Measurements on CuGaSe2 (I-42d) find a formation enthalpy of -316.6 kJ/mol.
Task: estimate the DFT (PBE) result for chalcopyrite CuGaSe2 [I-42d].
Answer: formation energy -0.5 eV per atom

Task: estimate the r2SCAN meta-GGA result for A15 V3Ga [Pm-3n].
Answer: formation energy -0.2 eV per atom

Q: What does WC give for ZnGeS2 [R-3m]?
A: The formation energy is -0.6 eV per atom.

Task: estimate the DFT (PBEsol) result for NbTiC [P3m1] (remark: doubtful: it includes the strain energy of another functional's geometry).
Answer: formation energy -0.6 eV per atom

Q: What does PET-OMat-S (machine-learned potential) give for CaHfPt10 [P6/mmm]?
A: The formation energy is -0.5 eV per atom.

Q: What does DFT (PBE) give for Cd3S2Se [Cm]?
A: The formation energy is -0.6 eV per atom.

Q: What does PET-OMat-S (machine-learned potential) give for BiInS2Te [Imm2]?
A: The formation energy is -0.2 eV per atom.

Task: estimate the r2SCAN meta-GGA result for Ti3Mo3Co7 [R3m].
Answer: formation energy 0.0 eV per atom

Q: What does rev-vdW-DF2 give for ordered Hf0.5Zr0.5S2 [P1] (remark: doubtful: it relaxed to a cell whose proportions differ from the given one's by over 8%)?
A: The formation energy is -1.7 eV per atom.

Q: What does DFT (PBEsol) give for Cs2SnGeI6 [P4/m]?
A: The formation energy is -1.1 eV per atom.

Q: What does DFT (PBE) give for ordered Ga1.5In0.5O3 [R3] (remark: doubtful: it includes the strain energy of another functional's geometry)?
A: The formation energy is -1.7 eV per atom.

Measurements on Pb2MoO5 (C2/m) find a formation enthalpy of -1274 kJ/mol (298.15 K, solution calorimetry).
Task: estimate the r2SCAN meta-GGA result for lanarkite-type Pb2MoO5.
Answer: formation energy -1.8 eV per atom

Q: What does rev-vdW-DF2 give for Al2Ga3N3As2 [R3m]?
A: The formation energy is -0.2 eV per atom.

Q: What does DFT-LDA give for Hf2ZrSnS8 [P2/m] (remark: doubtful: it includes the strain energy of another functional's geometry)?
A: The formation energy is -1.4 eV per atom.

Q: What does DFT (PBEsol) give for LiPb2C4 [Amm2] (remark: doubtful: it includes the strain energy of another functional's geometry)?
A: The formation energy is 0.7 eV per atom.

Task: estimate the DFT (PBEsol) result for ScInAl2O6 [R3].
Answer: formation energy -2.8 eV per atom

Q: What does DFT (PBEsol) give for Ta3Ti2C5 [C2/m]?
A: The formation energy is -0.8 eV per atom.

Q: What does PBE+D3(BJ) give for AlB3N2P2 [Pmm2]?
A: The formation energy is -0.2 eV per atom.

Task: estimate the r2SCAN meta-GGA result for TiWO5 [Pmc21] (remark: doubtful: it includes the strain energy of another functional's geometry).
Answer: formation energy -2.6 eV per atom

Task: estimate the DFT (PBE) result for Ca2NbSnO6 [Pmm2].
Answer: formation energy -2.4 eV per atom

Q: What does PET-OMAD-S+D3(BJ) (machine-learned potential) give for Ga4Te3Se [P3m1]?
A: The formation energy is -0.3 eV per atom.

As measured, Nb2O5 (α, P2/m) has a formation enthalpy of -1899.5 kJ/mol (298 K).
Q: What does DFT-LDA give for ζ-Nb2O5?
A: The formation energy is -3.1 eV per atom.

Q: What does r2SCAN meta-GGA give for CsLiTa2O6 [Amm2] (remark: doubtful: it includes the strain energy of another functional's geometry)?
A: The formation energy is -2.8 eV per atom.

Task: estimate the PET-MAD-S 1.6+D3(BJ) (machine-learned potential) result for ordered Ga0.8Al0.2P [I-4].
Answer: formation energy -0.6 eV per atom

Q: What does PW91 give for CaZrAg2Pb2 [P-62m] (remark: doubtful: it includes the strain energy of another functional's geometry)?
A: The formation energy is -0.2 eV per atom.

Q: What does vdW-DF-C09 give for Pb2ZrTiO6 [P4mm]?
A: The formation energy is -2.7 eV per atom.

Q: What does SCAN give for Au2CdInSn [P-6m2] (remark: doubtful: it includes the strain energy of another functional's geometry)?
A: The formation energy is -0.3 eV per atom.

Task: estimate the DFT (PBEsol) result for InPd6Au [P4/mmm].
Answer: formation energy -0.3 eV per atom

Task: estimate the DFT (PBE) result for LiNaTa2O6 [P4/mmm].
Answer: formation energy -2.6 eV per atom

Q: What does MACE-MPA-0+D3(BJ) (machine-learned potential) give for CdSiN2 [R3m]?
A: The formation energy is -0.3 eV per atom.

Q: What does r2SCAN meta-GGA give for CoPtNi2 [R-3m] (remark: doubtful: it includes the strain energy of another functional's geometry)?
A: The formation energy is 0.0 eV per atom.

Q: What does DFT-LDA give for WPtS2Se2 [C2/m] (remark: doubtful: it includes the strain energy of another functional's geometry)?
A: The formation energy is -0.3 eV per atom.